1. Al$_4$AgNiCo$_2$ (Pmmm), -1.5% [100] uniaxial strain, lateral dimensions fixed: PBEsol density of states within about 0.2 eV of the Fermi level 0.439 states/eV per atom, spin polarisation near the Fermi level 4.88 %, largest spin moment on one atom 0.454 μB, energy relative to the unstrained cell 2.229 meV/atom, uniaxial stress, positive in tension -3.645 GPa
2. CuNiMn$_2$ (R3m), sheared by +3.6% between the [0001] and [11$\bar{2}$0] axes: rev-vdW-DF2 density of states within about 0.2 eV of the Fermi level 1.231 states/eV per atom, mean Fermi velocity 2.452 10⁵ m/s
3. Ti4Si3Ge (Cmmm), +1.2% shear strain between [010] and [001]: LDA calculated band gap 0.00 eV
4. MoAl$_2$O$_6$ (P4$_2$/mnm): CHGNet 0.3.0 (machine-learned potential) shear modulus (Hill average) 86.99 GPa, Young's modulus (Hill average) 224.7 GPa, elastic constant C11 231.6 GPa, elastic constant C12 142.4 GPa, elastic constant C13 132.1 GPa, elastic constant C33 367.6 GPa
5. ZrHf (Pm$\bar{3}$m): PBE (remark: without LO-TO splitting) top optical phonon 152 cm⁻¹
6. LiFeSb (P4/nmm): SevenNet-0 (machine-learned potential) volume 16.7 Å³ per atom
7. HfSi$_4$C$_5$ (I$\bar{4}$): PET-MAD-S 1.6 (machine-learned potential) bulk modulus 204 GPa
8. AlInPAs (Pmm2): PBEsol calculated smallest direct gap 1.039 eV
9. CoBaOSe (Cmcm), (001)-plane biaxial strain: +1.2%: PET-OMat-S (machine-learned potential) volume 22.2 Å³ per atom
10. CuAg$_3$I$_4$ (P$\bar{4}$3m), (110)-plane biaxial strain: +1.6%: GFN1-xTB (tight binding) mean electron mass 0.31 electron masses
11. Zn$_3$MgO$_4$ (Amm2), +2% uniaxial deformation along [100]: PBE0@PBE calculated smallest direct gap 3.814 eV [lab value: Zn3MgO4 (alloy, P63mc): band gap 3.83 eV (film, optical absorption)]
12. MoW$_3$S$_2$Te$_6$ (Pm): PBE+D3(BJ) volume 23.0 Å³ per atom
13. CsCl-type cobalt monoaluminide: SevenNet-0 (machine-learned potential) (remark: without LO-TO splitting) top optical phonon 247 cm⁻¹
14. Ru4GeC3 (R3m): SevenNet-l3i5 (machine-learned potential) shear modulus (Hill average) 20.52 GPa, Young's modulus (Hill average) 58.76 GPa
15. moschelite (dimercury diiodide): r²SCAN+D3(BJ) energy of formation -0.48 eV per atom [lab value: formation enthalpy -121.3 kJ/mol for Hg2I2 (tetragonal)]
16. cubic Laves phase Mg$_2$Th: PET-OMat-S (machine-learned potential) energy of formation 0.01 eV per atom [lab value: Mg2Th (phase not stated): formation enthalpy -7.5 kcal/mol (298 K)]